r²SCAN run on ZnHg₂Te₃ [P1, no. 1], Sb substitutional on Te (site 5 of 6), 1 in every 12 substituted finished: substitutional energy = 1.02 eV
PBE run on SnCu₃ [Pmmn, no. 59], (1 0 0) surface, 8.7 Å slab finished: mean nearest-neighbour (NN) spacing = 2.643 angstrom, film thickness t from the outermost nuclear positions = 6.901 angstrom, minimum distance between any two atoms = 2.596 angstrom
SevenNet-l3i5 (machine-learned potential) run on AlBN₂ [Cm, no. 8], (0 1 0) surface, 8.1 Å slab finished: surface formation energy = 1.37 J m⁻²
LDA run on GaScO₃ [R3c, no. 161] (remark: doubtful: it includes the strain energy of another functional's geometry) finished: ΔH_mix relative to Sc₂O₃ (R3̄c) and Ga₂O₃ (R3̄c) = 30.04 meV atom⁻¹
HSE06@PBE run on SnGeSSe [Pmc2₁, no. 26], (1 1 0) surface, 14.6 Å slab finished: theoretical Eg = 1.30 eV
LDA run on Si₃CGe₂ [I4̄m2, no. 119], P substitutional on C, 1 in every 5 substituted finished: substitutional energy = -2.27 eV
r²SCAN run on Pb₆S₅Se [C2/m, no. 12], (1 0 0) surface, 6.4 Å slab finished: work function φ = 4.25 eV
HSE06@PBE run on corundum-type In₂O₃ finished: theoretical minimum vertical band gap = 2.652 eV [expt.: In2O3 (cubic, Ia-3): band gap 2.8 eV (direct)]
PET-OMat-S (machine-learned potential) run on Pt₂TiZrSi₂ [Pmn2₁, no. 31] finished: lowest Γ-point phonon frequency excluding acoustic modes (imaginary reported as negative) = 79.69 cm-1
PBEsol run on InTi₂N₃ [P3̄m1, no. 164], (101̄0) surface, 8.0 Å slab finished: mean nearest-neighbour (NN) spacing = 1.930 angstrom, film thickness t from the outermost nuclear positions = 7.499 angstrom, minimum distance between any two atoms = 1.791 angstrom
PBEsol run on ordered Si₁.₅Ge₀.₅C [C222₁, no. 20] finished: a = 4.794 angstrom, b-axis lattice constant = 14.02 angstrom, cell length c = 4.755 angstrom, theoretical density = 3.760 g/cm3, mean nearest-neighbour (NN) spacing = 1.993 angstrom, minimum distance between any two atoms = 1.924 angstrom
LDA run on CuNiCo [P3m1, no. 156], neutral Co-on-Cu antisite, 27-atom supercell, elemental reference states finished: defect formation energy = 0.18 eV
PBE+D3(BJ) run on In₄Te₂SeS [Pm, no. 6] finished: hole eff. mass (directional harmonic avg.) = 0.130 mₑ
PBEsol run on Al3NO3 [R-3m], Ge substituting for N, 1 in 4 finished: theoretical largest eigenvalue gap in the neighborhood of the Fermi level = 0.587 eV, theoretical energy gap between occupied and unoccupied states = 0.000 eV
r²SCAN run on Al₂Se₃ [R3, no. 146], As substitutional on Se (site 2 of 4), 1 in every 24 substituted finished: substitutional energy = 1.14 eV
PBEsol run on ZrTiBa₂O₆ [P4/mmm, no. 123] finished: formation enthalpy = -3.30 eV atom⁻¹
PBE run on cubic V₃Si, As substitutional on Si, 25% As-doped finished: a = 4.712 angstrom, mean dopant–neighbour distance over the 12 closest atoms = 2.662 angstrom, relative variation of the volume per atom = 0.582 %
LAK run on ordered AlAs₀.₅P₀.₅ [P3m1, no. 156], (112̄0) surface, 7.9 Å slab (remark: doubtful: it includes the strain energy of another functional's geometry) finished: surface formation energy = 0.87 J m⁻²
LDA run on AlZnMn₂ [P4/mmm, no. 123], (1 1 0) surface, 5.7 Å slab finished: D(E) averaged from about 0.2 eV below to about 0.2 eV above EF = 0.816 states/eV per atom, spin polarisation in the vicinity of the Fermi level = -26.38 %, largest atomic spin magnetic moment = 3.489 μ_B
PBEsol run on rock salt KCl [Fm3̄m, no. 225], (0 0 1) surface, 9.4 Å slab finished: VBM depth below vacuum = 6.23 eV [expt.: KCl (Fm-3m): ionisation energy 8.72 eV (photoelectric threshold)]
PBEsol run on NbTiSi₄ [F222, no. 22] finished: D(E) averaged from about 0.2 eV below to about 0.2 eV above EF = 0.257 states/eV per atom
PET-MAD-S 1.6 (machine-learned potential) run on Ge3Sn5 [Cm] finished: formation enthalpy = 0.15 eV atom⁻¹
PBEsol run on ordered PbSe₀.₈Te₀.₂ [C2/m, no. 12], (1 0 0) surface, 12.6 Å slab finished: surface formation energy = 0.44 J m⁻²
PBEsol run on Ba₂N [R3̄m, no. 166], (101̄1) surface, 13.4 Å slab finished: theoretical Eg = 0.00 eV [expt.: bulk Ba2N (R-3m): band gap 0 eV (metallic, no gap)]